HISS+SOC predicts that D022 Al<sub>3</sub>Ta (+2% biaxial strain in the (001) plane, other dimensions held) has a lowest optical phonon frequency at Γ (imaginary shown as negative) of 164.0 1/cm. DFT-r2SCAN predicts that O<sub>6</sub>SnSrTe (P312) has a hole eff. mass (directional harmonic avg.) of 4.292 mₑ. MS0 gives GeN<sub>4</sub>SiSn (Imma) a conduction-band effective mass of 0.33 mₑ. DFT-HSE06 predicts that CrHf<sub>2</sub>N<sub>6</sub>TiZr<sub>2</sub> (C2) (remark: not the ground state; doubtful: a missing or small moment may come from starting with too little spin, or none) has a mixing enthalpy with respect to Imm2 HfZrTiN<sub>3</sub> and Imm2 HfZrCrN<sub>3</sub> of 0.423 meV/atom. PET-OMat-S (machine-learned potential) gives CuIn<sub>2</sub>LiSe<sub>2</sub>Te<sub>2</sub> (Fmm2) a V/N of 29.1 Å3/atom. DFT-PBEsol gives GaTaY (P4/nmm) a heat of formation of -0.38 eV atom⁻¹. r2SCAN+SOC gives ordered Rb<sub>0.5</sub>K<sub>0.5</sub>Br (R-3m) a V/N of 38.7 Å3/atom. MACE-MPA-0 (machine-learned potential) predicts that AgNaS (P4/nmm) has a V/N of 20.2 Å3/atom. DFT-HSE06 predicts that TaWRu4Ag2 (C2/m) (on the lattice of TaWRu4Ir2) has a density of states N(E) averaged over approximately E<sub>F</sub> ± 0.2 eV of 0.460 states/eV per atom. DFT-r2SCAN predicts that ordered Ti<sub>2</sub>Mo<sub>0.5</sub>W<sub>0.5</sub>C<sub>2</sub> (Pm) has a mean nearest-neighbour (NN) distance of tungsten for a coordination number of 3 of 2.102 Å and a mean nearest-neighbour (NN) distance of molybdenum for a coordination number of 3 of 2.111 Å. MACE-MPA-0 (machine-learned potential) predicts that Ti5CN4 (P-6m2) has a V/N of 10.0 Å3/atom. DFT-PBEsol predicts that AuCsIRb (F-43m) has a conduction-band effective mass of 0.38 mₑ. OFR2 gives Nb<sub>2</sub>RhV (P4/mmm) a density of states N(E) averaged over approximately E<sub>F</sub> ± 0.2 eV of 0.876 states/eV per atom and a Fermi-surface average of v<sub>F</sub> of 2.954 10⁵ m/s. DFT-HSE06 predicts that BaLaP<sub>2</sub>Pd<sub>2</sub> (C2/m) has a V/N of 22.6 Å3/atom. optPBE-vdW predicts that AuClIRb (R3m) (remark: doubtful: it relaxed to a cell whose proportions differ from the given one's by over 8%) has a V/N of 49.8 Å3/atom. HISS predicts that La<sub>3</sub>RuZn<sub>2</sub> (P4/mmm) (-2.4% biaxial strain in the (001) plane, other dimensions held) has a density of states N(E) averaged over approximately E<sub>F</sub> ± 0.2 eV of 0.778 states/eV per atom, a ΔE vs. the undeformed cell of 12.13 meV/atom and an average in-plane stress (σ<sub>xx</sub> + σ<sub>yy</sub>)/2 (tensile > 0) of -3.385 GPa. GW (G0W0@PBEsol) predicts that AsF<sub>6</sub>Tl (R-3) (-1.5% biaxial strain in the (11-20) plane) has a computed bandgap of 8.57 eV. MS-B86bl predicts that AsBi<sub>2</sub>Ga<sub>2</sub>In (I-4m2) (on the lattice of InGa2AsSb2) has a density of states N(E) averaged over approximately E<sub>F</sub> ± 0.2 eV of 0.085 states/eV per atom. DFT-PBEsol gives ordered AuIn<sub>0.5</sub>Ga<sub>0.5</sub>Te<sub>2</sub> (I-42m) a V/N of 31.1 Å3/atom. DFT-HSE06 predicts that AgF<sub>6</sub>Te (Fm-3m) has a V/N of 20.7 Å3/atom. DFT (LDA) gives Ca4SeTe3 (Cmmm) (-1.5% uniaxial strain along [010]) a computed E<sub>g</sub>^dir of 1.353 eV. MS-B86bl predicts that PdSb<sub>3</sub>Zr<sub>2</sub> (P-4m2) (-1.5% biaxial strain in the (001) plane) has a density of states N(E) averaged over approximately E<sub>F</sub> ± 0.2 eV of 0.506 states/eV per atom, a ΔE vs. the undeformed cell of 5.066 meV/atom and an average in-plane stress (σ<sub>xx</sub> + σ<sub>yy</sub>)/2 (tensile > 0) of -2.593 GPa. DFT-r2SCAN predicts that CaPd2Ge2 (I4/mmm) has a ρλ figure of merit for c-axis transport of 11.62 10⁻¹⁶ Ω m². WC predicts that ZrVN2 (Pmma) has a computed bandgap of 0.00 eV. In the lab, GeI2 (P-3m1) shows a band gap of 2.59 eV (optical measurement). r2SCAN+rVV10 predicts that GeI<sub>2</sub> (P3m1) has a computed E<sub>g</sub>^dir of 2.215 eV. DFT-PBEsol gives AuCoCuSn (P3m1) (at 5 GPa) a V/N of 16.0 Å3/atom. SevenNet-l3i5 (machine-learned potential) predicts that HgMg<sub>2</sub>Se<sub>6</sub>Zn<sub>3</sub> (P3m1) has a Hill shear modulus of 16.94 GPa, a Hill-averaged Young's modulus of 45.46 GPa, an elastic stiffness constant C<sub>11</sub> of 74.55 GPa, an elastic stiffness constant C<sub>12</sub> of 36.16 GPa, an elastic stiffness constant C<sub>13</sub> of 31.52 GPa and an elastic stiffness constant C<sub>33</sub> of 82.71 GPa. DFT-HSE06 predicts that CaO<sub>6</sub>PbSe (P312) has a V/N of 13.1 Å3/atom. MS0 predicts that Co<sub>4</sub>Ni (Immm) (+1.2% biaxial strain in the (100) plane) has a computed bandgap of 0.00 eV. SOGGA11 predicts that ordered Sn<sub>0.8</sub>Ge<sub>0.2</sub>Te (I4) has a computed bandgap of 0.31 eV. DFT-r2SCAN gives Pb3Hg2SSe4 (R3m) (on the lattice of Cd3Hg2SSe4) an average nearest-neighbour interatomic distance of 2.658 Å and a mean bond length between the Pb site and its 4 nearest neighbours of 2.790 Å. Experimentally, BeSe (zincblende, F-43m) has a smallest direct gap of 5.5 eV (direct gap at zone centre). r2SCAN+D3(BJ) gives BeSe (P-3m1) a computed E<sub>g</sub>^dir of 4.776 eV.